First-principles data

Calculations on MoSi2-type Au2Al [I4/mmm] (+3% biaxial strain in the (110) plane) with DFT-r2SCAN yield a density of states within about 0.2 eV of the Fermi level of 0.212 states/eV per atom, a mean Fermi velocity of 12.57 10⁵ m/s and a mean in-plane stress, positive in tension of 3.493 GPa.
Calculations on ZrGeO4 [I41/amd] with DFT-PBEsol (remark: without LO-TO splitting) yield a highest zone-center phonon frequency of 882 cm⁻¹. Experiment gives ZrGeO4 (I41/a) a highest zone-centre phonon of 802 cm⁻¹ (powder, Raman spectroscopy).
Calculations on PbGe8Si3 [P3m1] with GFN1-xTB (tight binding) yield an elastic constant C44 of 20.33 GPa, a Poisson's ratio (Hill average) of 0.339, a longitudinal speed of sound in a polycrystal of 4.456 km/s, a transverse speed of sound in a polycrystal of 2.200 km/s and an elastic Debye temperature of 251.3 K.
Calculations on PtNiCr2N [P4/mmm] with DFT-r2SCAN yield a volume of 11.9 Å³ per atom.
With BLYP, we obtain for SrHgF4 [P4/mmm] a mean electron effective mass of 0.51 electron masses.
With sX-LDA, we obtain for alpha-AuTi a density of states within about 0.2 eV of the Fermi level of 0.468 states/eV per atom and a mean Fermi velocity of 4.805 10⁵ m/s.
Calculations on Ba2TlRbBr6 [R3] with DFT-r2SCAN yield a static dielectric constant of 6.9.
Calculations on MoZrHf2Si2 [Fmm2] with DFT-r2SCAN yield a volume of 17.5 Å³ per atom.
With DFT-PBEsol, we obtain for SnCdAgNaO4 [I-4] a formation energy of -1.11 eV per atom.
Calculations on GaPt2CaSr [Imm2] with DFT (LDA) yield a density of states within about 0.2 eV of the Fermi level of 0.404 states/eV per atom.
Calculations on CdSbO2I [P21/m] with DFT-PBEsol yield a transverse speed of sound in a polycrystal of 1.581 km/s and an elastic Debye temperature of 194.3 K.
With DFT-r2SCAN, we obtain for Ga3Al3P2Bi4 [P3m1] a volume of 27.9 Å³ per atom.
With DFT-PBEsol, we obtain for Ga2Lu2La [I4/mmm] a volume of 25.1 Å³ per atom.
With DFT (LDA), we obtain for InRaO6I [P312] a bulk modulus of 90 GPa.
With DFT-r2SCAN, we obtain for Ag3CuTi2 [P-6m2] ((11-20) in-plane biaxial strain of -0.75%) (remark: without LO-TO splitting) a highest zone-center phonon frequency of 231 cm⁻¹.
With DD-RSH-CAM, we obtain for Pd2Rb3KH4 [Amm2] (-2.4% uniaxial strain parallel to [010]) a theoretical smallest direct gap of 2.628 eV.
Calculations on NaAg2AlCl6 [R3] with DFT-r2SCAN yield a mean electron effective mass of 0.37 electron masses.
With EAM (force field), we obtain for Cu2AgAu [I4/mmm] a lowest optical phonon at the zone centre (negative if imaginary) of 100.8 cm⁻¹.
With DFT-PBEsol, we obtain for Ga3In2As4Sb [R3m] a lowest optical phonon at the zone centre (negative if imaginary) of 32.59 cm⁻¹.
With DFT-HSE06, we obtain for Ga2Ba [Fd-3m] a theoretical band gap of 0.00 eV.
Calculations on RhAcH6 [R-3m] ((0001) in-plane biaxial strain of -2%) with DFT-HSE06 yield a strain normal to the (0001) plane of 1.471 %.
Calculations on HgPdZr4 [P4/mmm] with DFT-HSE06 yield a bulk modulus of 119 GPa.
Calculations on Zn7Se2S4Te [Cm] with DFT-PBEsol yield a longitudinal speed of sound in a polycrystal of 4.760 km/s, a transverse speed of sound in a polycrystal of 2.522 km/s and an elastic Debye temperature of 303.2 K.
Calculations on PbGeO4 [I-4m2] with DFT-r2SCAN yield a theoretical smallest direct gap of 0.922 eV.